At the r2SCAN level, a tetragonal Nb6MoCr(100) slab (I4/mmm) (9.0 Å thin film) (remark: doubtful: the cells may be in different spin or electronic states, so their differences needn't come from the stated change) shows a density of states within about 0.2 eV of the Fermi energy of 1.031 states/eV per atom. At the vdW-DF3-opt2 level, a hexagonal HfN(11-20) slab (P6_3/mmc) (7.9 Å thin film) shows a density of states within about 0.2 eV of the Fermi energy of 0.339 states/eV per atom. According to PBEsol, the (001) surface of ScZrCoSi2 (C2/m) (8.2 Å film) has a density of states within about 0.2 eV of the Fermi energy of 1.002 states/eV per atom. According to r2SCAN, rhombohedral Hf3ZrN3 (R3m) (remark: doubtful: the average over energy may be far from the value at the Fermi level itself, and can even change the other way) has a density of states within about 0.2 eV of the Fermi energy of 0.570 states/eV per atom. According to r2SCAN, a trigonal CuZnOS(11-20) slab (P3m1) (6.6 Å thin film) has a density of states within about 0.2 eV of the Fermi energy of 0.438 states/eV per atom. At the r²SCAN+D4 level, rhombohedral ordered In0.75Al0.25P (R-3m) shows a density of states within about 0.2 eV of the Fermi energy of 0.441 states/eV per atom. At the PBEsol level, triclinic Au5BiS4 (P-1) shows a density of states within about 0.2 eV of the Fermi energy of 0.052 states/eV per atom, a polycrystalline shear modulus in the Voigt-Reuss-Hill approximation of 12.70 GPa, a VRH Young's modulus of 33.49 GPa, a Hill-averaged Poisson ratio of 0.319, a longitudinal sound speed in the polycrystalline material of 2.199 km/s and a speed of sound (shear waves, polycrystal) of 1.134 km/s. At the HSE06 level, the (100) surface of Pd2In3 (P4/mbm) (3.6 Å film) (remark: doubtful) shows a density of states within about 0.2 eV of the Fermi energy of 0.464 states/eV per atom. According to r2SCAN, a tetragonal Ni2AuIn(100) slab (I-4m2) (5.7 Å thin film) (remark: doubtful) has a density of states within about 0.2 eV of the Fermi energy of 0.980 states/eV per atom. At the BEEF-vdW level, a hexagonal VFeSb(11-20) slab (P6_3/mmc) (8.7 Å thin film) (remark: doubtful) shows a density of states within about 0.2 eV of the Fermi energy of 0.965 states/eV per atom, a DOS spin polarization near EF of 17.11 % and a largest local magnetic moment (spin contribution) of 2.137 Bohr magnetons. According to SCAN+rVV10, tetragonal Sc4FeAl3 (P4/mmm) has a density of states within about 0.2 eV of the Fermi energy of 0.298 states/eV per atom. At the HLE17 level, La3CSb (P63/mmc) shows a density of states within about 0.2 eV of the Fermi energy of 2.019 states/eV per atom. According to r2SCAN, the (11-20) surface of W2RuNi2Si4 (P3m1) (3.9 Å film) (remark: doubtful: the average over energy may be far from the value at the Fermi level itself, and can even change the other way) has a density of states within about 0.2 eV of the Fermi energy of 0.655 states/eV per atom. According to PBEsol, AlB2-type CrB2 (P6/mmm) has a density of states within about 0.2 eV of the Fermi energy of 0.850 states/eV per atom, an average Fermi velocity of 2.663 10⁵ m/s, a DOS spin polarization near EF of 57.51 % and a largest local magnetic moment (spin contribution) of 0.631 Bohr magnetons. Measurements on CrB2 (P6/mmm) find an ordered moment of 0.5 μB (for Cr, in a cycloidal order, by neutron scattering, on a very thin sample). According to HISS, a tetragonal MgMo4Ir5(101) slab (P4/mmm) (11.0 Å thin film) has a density of states within about 0.2 eV of the Fermi energy of 0.505 states/eV per atom. At the LDA level, rhombohedral Zr2C (R-3m) shows a density of states within about 0.2 eV of the Fermi energy of 0.544 states/eV per atom and an average Fermi velocity of 3.837 10⁵ m/s. According to LDA, tetragonal MoRuAl (I4mm) has a density of states within about 0.2 eV of the Fermi energy of 0.523 states/eV per atom and an average Fermi velocity of 4.350 10⁵ m/s. At the PBEsol level, trigonal Ca2Ag6Zn (P-3m1) (remark: doubtful) shows a density of states within about 0.2 eV of the Fermi energy of 0.255 states/eV per atom. At the vdW-DF-cx level, the (010) surface of HfPd8Al2 (Immm) (10.3 Å film) shows a density of states within about 0.2 eV of the Fermi energy of 0.333 states/eV per atom. At the HSE06 level, the (10-10) surface of Ti6In2N (P-3m1) (10.2 Å film) shows a density of states within about 0.2 eV of the Fermi energy of 0.776 states/eV per atom. According to HSEsol, a perovskite CaRuO3(001) slab (7.9 Å thin film) has a density of states within about 0.2 eV of the Fermi energy of 0.107 states/eV per atom and a DOS spin polarization near EF of -100 %. According to LDA, cubic Pd2AgSn (Fm-3m) has a density of states within about 0.2 eV of the Fermi energy of 0.401 states/eV per atom and an average Fermi velocity of 8.958 10⁵ m/s. According to HSE06, a rhombohedral Ti2In2N(11-20) slab (R-3m) (7.8 Å thin film) has a density of states within about 0.2 eV of the Fermi energy of 0.485 states/eV per atom. At the HSE06 level, MoRuNi (P21/m) shows a density of states within about 0.2 eV of the Fermi energy of 0.512 states/eV per atom. According to PBEsol, a (001) film of Ba3Sr (about 14 Å thick ({110} on the underlying cubic axes), with Ca for the outermost Ba) has a density of states within about 0.2 eV of the Fermi energy of 1.217 states/eV per atom. At the r2SCAN level, a tetragonal FePt4Pd(101) slab (P4/mmm) (10.6 Å thin film) shows a density of states within about 0.2 eV of the Fermi energy of 1.073 states/eV per atom, a DOS spin polarization near EF of -8.77 % and a largest local magnetic moment (spin contribution) of 3.386 Bohr magnetons. According to r2SCAN, a tetragonal Ba5Ag(110) slab (P4/mmm) (11.7 Å thin film) has a density of states within about 0.2 eV of the Fermi energy of 1.368 states/eV per atom. According to LDA, the (101) surface of Ca5Au4In (P4/mmm) (10.5 Å film) has a density of states within about 0.2 eV of the Fermi energy of 0.682 states/eV per atom. At the r2SCAN level, a tetragonal IrNi2(001) slab (I4/mmm) (10.3 Å thin film) shows a density of states within about 0.2 eV of the Fermi energy of 1.579 states/eV per atom. According to HSE06, monoclinic Mn4FeNi5 (C2/m) has a density of states within about 0.2 eV of the Fermi energy of 0.189 states/eV per atom, a DOS spin polarization near EF of 27.14 % and a largest local magnetic moment (spin contribution) of 4.005 Bohr magnetons. At the PBEsol level, monoclinic Sc6As2S (C2/m) shows a density of states within about 0.2 eV of the Fermi energy of 1.014 states/eV per atom, a polycrystalline shear modulus in the Voigt-Reuss-Hill approximation of 52.35 GPa, a VRH Young's modulus of 130.5 GPa, a Hill-averaged Poisson ratio of 0.246, a longitudinal sound speed in the polycrystalline material of 6.056 km/s and a speed of sound (shear waves, polycrystal) of 3.514 km/s. According to LDA, the (10-11) surface of Pt2CuIn4 (R-3m) (11.0 Å film) has a density of states within about 0.2 eV of the Fermi energy of 0.414 states/eV per atom.